RaBaCuScO3Te [P4/nmm] / r2SCAN+rVV10 / E_form -2.58 eV/atom
Ba2FeTaO6 [Fm-3m] / r2SCAN+U / E_form -3.00 eV/atom
Al4SbSiTe3 [C2/m] / r2SCAN+D4 / E_form -0.31 eV/atom
WOs2Ir [Cmcm] / DFT (r2SCAN) / E_form -0.22 eV/atom
MnP-type PtGe [Pnma] / DFT (r2SCAN) / E_form -0.47 eV/atom [experimental value: formation enthalpy = -90.79 kJ/mol (direct synthesis calorimetry)]
LiBe2BO4 [Pc] / DFT (r2SCAN) / E_form -2.73 eV/atom
Li2TaAl5 [P4/mmm] / DFT (r2SCAN) / E_form -0.19 eV/atom
Zr3MoSi4O16 [Pmm2] / DFT (r2SCAN) / E_form -3.13 eV/atom
RhCdIn [Fddd] / DFT (r2SCAN) / E_form -0.32 eV/atom
perovskite LaErO3 / DFT (r2SCAN) / E_form -3.83 eV/atom
GdBi11Ge12Te36 [P3] / r2SCAN+rVV10 / E_form -0.22 eV/atom
β-VTeO4 [P21/c] / DFT (r2SCAN) / E_form -1.86 eV/atom